scandium tantalate (#119); DFT (PBEsol); volume 13.1 Å³ per atom
magnesium arsenide (#12); DFT-LDA; volume 20.3 Å³ per atom [experiment: Mg3As2 (Pn-3m): volume = 22.70 Å³/atom (diffraction)]
strontium disilicide (#191); DFT (PBE); volume 22.9 Å³ per atom [experiment: SrSi2 (P4332): volume = 23.26 Å³/atom (diffraction)]
wurtzite InN (P63mc), at 20 GPa; MACE-MPA-0 (machine-learned potential); volume 14.2 Å³ per atom [experiment: InN (P63mc) at ambient pressure: volume = 15.39 Å³/atom (diffraction)]